First-principles data

According to DFT (PBEsol), trigonal WSiC2 (P3m1, #156) has a cell volume per atom of 11 Å³ per atom.

When YP (Fm-3m) is measured, the volume is 22.69 Å³/atom (diffraction). According to DFT (PBEsol), rock-salt YP (Fm-3m) has a cell volume per atom of 22 Å³ per atom.

According to WC, tetragonal ScMn2AlC (P4/mmm, #123) (ferromagnetic) has a calculated bandgap energy of 0.0 eV.

According to DFT (PBEsol), tetragonal Pd3Hg (I4/mmm, #139) has a theoretical density of 13.72 g cm⁻³, an average nearest-neighbour interatomic distance of 2.811 Å, a lattice constant a of 3.975 Å, a c-axis lattice parameter of 7.963 Å and an average nearest-neighbor distance at the 12-coordinate Pd site of 2.813 Å.

Measurements on Ga0.75Al0.25As (alloy, F-43m) find a band gap of 1.81 eV (film, 300 K, direct, reflectivity). At the DFT (PBEsol) level, Ga3AlAs4 (R3m) shows a calculated bandgap energy of 0.6 eV.

According to DFT (PBE), hexagonal InAlS3 (P6_3/mmc, #194) has an E_form of -0.7 eV atom⁻¹.

According to r2SCAN meta-GGA, AuSn8Sb (C222) (at 8 GPa) has a maximum first-shell bond length around antimony of 3.086 Å and a dilatation ΔV/V of -10.98 %.

At the DFT (PBEsol) level, rhombohedral Y4IrCuZn2 (R-3m, #166) shows a min. optical phonon freq. at Γ (imag. as negative) of 71.31 cm⁻¹.

At the PET-OMAD-S (machine-learned potential) level, K2RbBiCl6 (Fm-3m) (at 4.5 GPa) shows a cell volume per atom of 31 Å³ per atom.

According to MACE-MPA-0 (machine-learned potential), cubic BaTiO3 (Pm-3m) has a highest phonon frequency at q = 0 for the cell used in the calculation of 716.2 cm⁻¹.

According to rSCAN, a nanosheet of tin monoxide has a CBM depth below vacuum of 2.5 eV.

According to SevenNet-l3i5 (machine-learned potential), BaCo2As2 (I4/mmm) has a cell volume per atom of 20 Å³ per atom.

At the AM05 level, tetragonal Sr2TiRuO6 (I4/m, #87) (+1.6% biaxial (001) strain at constant perpendicular cell length) shows an electronic density of states near the Fermi level (within about 0.2 eV) of 0.329 states/eV per atom, a degree of spin polarisation around E_F of -34.47 % and a maximum local spin moment of 1.303 μ_B.

At the r2SCAN meta-GGA level, trigonal ScGaAl2O6 (P-3m1, #164) shows a cell volume per atom of 10 Å³ per atom.

At the DFT-LDA level, monoclinic Fe2Pt2PdNi (Cm, #8) (uniaxial strain ∥ [100]: +1.2%) shows a lattice constant a of 8.259 Å, a b of 3.740 Å, a c-axis lattice parameter of 5.220 Å, a theoretical density of 14.36 g cm⁻³, an average nearest-neighbour interatomic distance of 2.590 Å and a shortest center-to-vertex distance in the Pt coordination polyhedron of 2.585 Å.

At the DFT (PBEsol) level, rhombohedral Ga2AlInO6 (R3, #146) shows a hole effective mass (harmonic mean over directions) of 1.637 m_0.